DFT results

PBE predicts that In$_{4}$PAsSb$_{2}$ in R3m (-1% (0001) biaxial strain) has a cell volume per atom of 32 Å³ per atom.
revTPSS predicts that B2 NiGa in Pm$\bar{3}$m has a cell volume per atom of 12 Å³ per atom. When it is measured, the volume is 12.02 Å³/atom (diffraction).
PBEsol gives IrSi in Pm$\bar{3}$m a cell volume per atom of 13 Å³ per atom. Experiment gives IrSi (Pnma) a volume of 13.99 Å³/atom (diffraction).
PET-MAD-S 1.6 (machine-learned potential) gives Co2InSb in P21 (+0.75% uniaxial strain along [001]) a cell volume per atom of 15 Å³ per atom.
PBE predicts that SrRuO$_{3}$ in I4/mcm has a cell volume per atom of 12 Å³ per atom. In the lab, SrRuO3 (Pnma) shows a volume of 12.08 Å³/atom (diffraction).
PBEsol gives rock-salt VC in Fm$\bar{3}$m a cell volume per atom of 9 Å³ per atom. In the lab, it shows a volume of 9.14 Å³/atom (diffraction).
PBE+D3 predicts that HgZnSe$_{2}$ in P3m1 has a cell volume per atom of 26 Å³ per atom.
PBEsol predicts that GaAl$_{5}$P$_{6}$ in Cm (-2.4% axial strain in the [010] direction) has a cell volume per atom of 20 Å³ per atom.
vdW-DF-cx predicts that GeSi$_{2}$O$_{6}$ in C2 has a cell volume per atom of 12 Å³ per atom.
PBE gives Al$_{3}$Ga$_{3}$As$_{4}$P$_{2}$ in Cm a cell volume per atom of 23 Å³ per atom.
PET-MAD-S 1.6 (machine-learned potential) predicts that B2 TiRh in Pm$\bar{3}$m has a cell volume per atom of 15 Å³ per atom. Measurements on TiRh (P4/mmm) find a volume of 14.60 Å³/atom (diffraction).
MACE-MPA-0 (machine-learned potential) gives NaLiCu$_{2}$Se$_{2}$ in P4mm (-3% axial strain in the [001] direction) a cell volume per atom of 18 Å³ per atom.
PBE predicts that Fe$_{8}$Ni$_{4}$As$_{5}$ in I4/m has a cell volume per atom of 12 Å³ per atom.
rev-vdW-DF2 gives Mn$_{2}$P$_{2}$S$_{3}$Se$_{3}$ in R3 a cell volume per atom of 21 Å³ per atom.
PBEsol predicts that GeSi$_{2}$N$_{4}$ in Pm (+1.5% axial strain in the [010] direction) has a cell volume per atom of 11 Å³ per atom.
PBEsol predicts that ZrN in Fm$\bar{3}$m (at 9 GPa) has a cell volume per atom of 11 Å³ per atom. In the lab, ZrN (Fm-3m) at ambient pressure shows a volume of 11.99 Å³/atom (diffraction).
PBE predicts that B2 CoAl in Pm$\bar{3}$m (at 9 GPa) has a cell volume per atom of 11 Å³ per atom.
PBEsol gives Mg3PdAu8 in P-4m2 a cell volume per atom of 19 Å³ per atom.
PBE gives Hf$_{6}$AlSiC$_{4}$ in P$\bar{6}$m2 a cell volume per atom of 15 Å³ per atom.
MACE-MPA-0 (machine-learned potential) gives Zr2Ag in I4/mmm (+1% uniaxial strain along [100]) a cell volume per atom of 22 Å³ per atom. In the lab, unstrained Zr2Ag (I4/mmm) shows a volume of 21.08 Å³/atom (diffraction).
PBEsol predicts that ZrTiO$_{4}$ in P2/c (-2.4% (001) biaxial strain) has a cell volume per atom of 13 Å³ per atom.
PBE predicts that Mg$_{8}$S$_{7}$Se in P3m1 (-1% axial strain in the [1$\bar{1}$00] direction) has a cell volume per atom of 23 Å³ per atom.
PBEsol predicts that B1 NaH has a cell volume per atom of 14 Å³ per atom. As measured, NaH (Fm-3m) has a volume of 14.53 Å³/atom (diffraction).
MACE-MPA-0 (machine-learned potential) gives Ba$_{2}$CdHgS$_{4}$ in Pmn2$_{1}$ a cell volume per atom of 29 Å³ per atom.